Computed values

Ge3SnO6 (#148); PBEsol; V/N 12.1 Å³/atom
CuGa4AlTe8 (#111); HSE06; V/N 30.5 Å³/atom
In2Al3GaAs4P2 (#8); r²SCAN; V/N 23.8 Å³/atom
ilmenite CdSnO3 (#148); OFR2; V/N 13.0 Å³/atom
Fr2MoOI5 (#107), -3% strain applied along the [110] axis; r²SCAN (remark: not the ground state); V/N 43.9 Å³/atom
ScFeIn (#107); r²SCAN (remark: doubtful); V/N 18.5 Å³/atom
ZrNi2Cu3 (#65); r²SCAN; V/N 13.1 Å³/atom
GeSi2 (#70); PBEsol; V/N 16.0 Å³/atom
Na3WO3F3 (R3); AM05; V/N 13.9 Å³/atom
RbMgSbCl6 (#149); HSE06; V/N 32.3 Å³/atom
Cu2Te (#12); rVV10; V/N 19.6 Å³/atom
Cs2K2Mg4Sb3As (#107); r2SCAN+SOC; V/N 33.6 Å³/atom
Ge2SSe (#122); PBEsol; V/N 24.2 Å³/atom
TiTaWRu3 (#156); PBEsol; V/N 14.8 Å³/atom
MgZn2SeTe2 (#119); LDA; V/N 27.4 Å³/atom
Ti2NbAl5 (#47); r²SCAN; V/N 16.0 Å³/atom
Ag2SnGeTe4 (#42); r²SCAN; V/N 32.6 Å³/atom
BaHfAs2O8 (#12); r²SCAN; V/N 15.8 Å³/atom
K3RbAu2P2 (Pm); HSE06; V/N 29.5 Å³/atom
LiTiRhPb (#216), under an applied pressure of 5 GPa; PBEsol; V/N 15.2 Å³/atom
TiTaSi (#129); HSE06; V/N 16.4 Å³/atom
LiAlI4 (I-4), -1.5% biaxial strain in the (100) plane; PBEsol; V/N 38.5 Å³/atom
Mg2Zn3S4Te (#160), ε_biax = +0.75% in the (0001) plane; r²SCAN; V/N 22.8 Å³/atom
Sr2CuAg (#123); PBEsol; V/N 26.7 Å³/atom
In2GaAlSe4 (#5), ε_biax = +1.5% in the (001) plane; LDA; V/N 26.3 Å³/atom
In2Ga2P3As (#115); HSE06; V/N 23.6 Å³/atom
Ge3Si (#156); r²SCAN; V/N 22.0 Å³/atom
In2O3 (#12); PET-OMat-S (machine-learned potential); V/N 13.8 Å³/atom; vs expt.: In2O3 (R-3c): volume = 12.61 Å³/atom (diffraction)
CaCuIn2 (#63), under an applied pressure of 2 GPa; PET-OMat-S (machine-learned potential); V/N 21.9 Å³/atom; vs expt.: CaCuIn2 (Cmcm) at ambient pressure: volume = 22.09 Å³/atom (diffraction)
SiGe (#187), under an applied pressure of 1.5 GPa; PBEsol; V/N 20.9 Å³/atom
AgAu2InSb2 (#115); r²SCAN; V/N 23.8 Å³/atom
TaPt8 (#139); EAM (force field); V/N 15.4 Å³/atom